Calculated properties

- cubic Ca3GeP [Pm-3m]: PW91 atomic volume 31.1 Å^3/atom
- NaInO2 [R-3m]: mBJ (remark: doubtful) direction-averaged hole mass mh (harmonic mean) 1.869 m_e
- rock-salt NaF [Fm-3m], at 4.5 GPa: PBEsol Poisson's ratio from the Hill-averaged bulk and shear moduli 0.270, longitudinal wave speed cL in a polycrystal 6.308 km/s, vt (polycrystal) 3.539 km/s, Debye temperature from elastic wave velocities 519.7 K; vs experiment: NaF (Fm-3m) at ambient pressure: longitudinal speed of sound 5.67 km/s (298 K), transverse speed of sound 3.33 km/s (isotropic speed); NaF (cubic, Fm-3m) at ambient pressure: Poisson's ratio 0.24 (polycrystal, 293 K), Debye temperature 492 K (single crystal)
- tetragonal ordered ZnS0.5Te0.5 [P-4m2]: PET-MAD-S 1.6 (machine-learned potential) atomic volume 23.8 Å^3/atom
- TaRuRhAl [P4mm]: PET-OMat-S (machine-learned potential) formation energy per atom -0.67 eV atom⁻¹
- trigonal Al2HgC2 [P-3m1]: PBEsol electronic density of states near the Fermi level (within about 0.2 eV) 0.140 states/eV per atom
- TaVN [P4/nmm]: PBE formation energy per atom -0.86 eV atom⁻¹
- cubic B4Sb3P [P-43m]: PET-OMAD-S (machine-learned potential) longitudinal wave speed cL in a polycrystal 6.091 km/s, vt (polycrystal) 3.561 km/s, Debye temperature from elastic wave velocities 466.6 K
- In2AlNP2 [Imm2]: RPBE (remark: doubtful: it includes the strain energy of another functional's geometry) formation energy per atom -0.16 eV atom⁻¹
- rhombohedral C [R-3m], (0001)-plane biaxial strain: -1%: rev-vdW-DF2 unit-cell edge length a 2.440 Å, lattice constant c 20.38 Å, ρ 2.278 g/cm^3, average nearest-neighbour interatomic distance 1.409 Å, shortest center-to-vertex distance in the C coordination polyhedron 1.409 Å, maximum distance from C to its first-shell neighbors 1.409 Å; vs experiment: unstrained C (graphite, P63/mmc): density 2.27 g/cm³ (293 K, crystal density)
- orthorhombic Mg3Li5 [Cmmm]: LAK formation energy per atom -0.03 eV atom⁻¹
- tetragonal Zn2CuO3 [I4/mmm]: SevenNet-l3i5 (machine-learned potential) atomic volume 9.9 Å^3/atom